When the (100) surface of Cs2SnCl4Br2 (space group I4/mmm) (11.3 Å film) is calculated with DFT-LDA, the electron affinity (EA) is 4.74 eV.
When a neutral copper-site vacancy in Au2Cu2Sn (space group P4/mbm) (supercell of 30 atoms) is calculated with r²SCAN, the electronic DOS in a window of about ±0.4 eV centered on the Fermi energy is 0.271 states/eV per atom.
We ran HSE on YBiV2O8 (space group I-4m2) and found that its calculated maximum gap around the Fermi energy is 4.177 eV and its calculated HOMO-LUMO gap is 4.177 eV. Measurements on Bi0.5Y0.5VO4 (alloy, I41/amd) find a band gap of 2.7 eV (diffuse reflectance onset).
When ZnGeTe (space group P3m1) is calculated with WC, the volume per atom is 21.9 Å^3/atom.
We ran GGA-PBEsol on a neutral cobalt-site vacancy (site 3 of 5) in LaZrCo10 (space group Pmmm) (supercell of 24 atoms) and found that its average outward breathing displacement of the defect's nearest neighbours is -0.029 Å and its maximum host-atom displacement is 0.153 Å.
When a neutral nickel-site vacancy in NiN2S2 (space group C2/m) (supercell of 35 atoms) is calculated with r2SCAN+rVV10, the average outward breathing displacement of the defect's nearest neighbours is -0.080 Å and the maximum host-atom displacement is 0.678 Å.
When a neutral La vacancy in RbK2LaBr6 (space group R3) (40-atom cell) is calculated with MS1, the total spin moment per cell is 2.996 Bohr magnetons and the highest spin moment of any atom is 0.379 Bohr magnetons.
When Ta7Mo (space group I4/mmm) is calculated with GGA-PBEsol, the volume per atom is 17.3 Å^3/atom.
When a Mo2Rh2Pt5(100) slab (space group C2/m) (film 8.2 angstroms in thickness) is calculated with GGA-PBEsol, the surface energy γ is 2.51 J/m2.
We ran r²SCAN on InGa2Al3P6 (space group C2) and found that its E_form is -0.60 eV per atom.
We ran r2SCAN+D3(BJ) on PtNb2S4Se2 (space group C2/m) and found that its unit cell dimension a is 12.17 Å, its cell length b is 3.308 Å, its unit cell dimension c is 9.936 Å, its crystal density is 6.111 g/cc, its mean distance to the closest neighbouring atom is 2.424 Å and its β (conventional cell) is 115.0 deg.
We ran r²SCAN on In4SbSe3 (space group I4/mmm) and found that its unit cell dimension a is 5.934 Å, its unit cell dimension c is 11.73 Å, its crystal density is 6.578 g/cc, its mean distance to the closest neighbouring atom is 2.918 Å and its smallest interatomic separation is 2.883 Å.
We ran DFT-LDA on a neutral native astatine interstitial in La2Cl5At (space group Pm) (supercell of 32 atoms) and found that its total spin moment per cell is 0.999 Bohr magnetons and its highest spin moment of any atom is 0.490 Bohr magnetons.
When a niobium atom occupying an aluminum lattice site in PdAl (space group P213) (1/16 substitution) is calculated with r²SCAN (remark: doubtful), the substitution energy is 1.82 eV.
When the (110) surface of B2 ScAg (space group Pm-3m) (12.0 Å film) is calculated with r²SCAN, the surface energy γ is 1.25 J/m2.
When B1 AlN is calculated with PET-OMat-S (machine-learned potential), the volume per atom is 8.4 Å^3/atom. Experimentally, AlN (P63mc) has a volume of 10.43 Å³/atom (diffraction).
When Sc2C3N6 (space group R32) is calculated with GGA-PBEsol, the static dielectric constant is 11.6.
We ran r2SCAN+SOC on Ag5Al3 (space group C2/m) and found that its electronic DOS in a window of about ±0.2 eV centered on the Fermi energy is 0.241 states/eV per atom.
We ran rVV10 on HgTeCl (space group P-1) and found that its volume per atom is 32.4 Å^3/atom.
When a Hf3PtAl3Ge2(10-10) slab (space group P-62m) (film 11.7 angstroms in thickness) is calculated with r²SCAN, the surface energy γ is 1.35 J/m2.
When ordered Cs1.5K0.5S (space group P-4m2) is calculated with r²SCAN, the unit cell dimension a is 5.662 Å and the unit cell dimension c is 8.000 Å.
When a neutral calcium-on-bismuth antisite defect (site 2 of 2) in CaBi2RuO6 (space group R3) (supercell of 30 atoms) is calculated with r²SCAN, the average outward breathing displacement of the defect's nearest neighbours is 0.028 Å and the maximum host-atom displacement is 0.092 Å.
We ran r²SCAN on HfTiInN (space group P-3m1) and found that its calculated bandgap energy is 0.00 eV.
We ran r²SCAN on a (001) film of La8PdSn2 (about 13 Å thick (on the ordered crystal's own axes), with Sc for the outermost La) and found that its electronic DOS in a window of about ±0.2 eV centered on the Fermi energy is 0.979 states/eV per atom.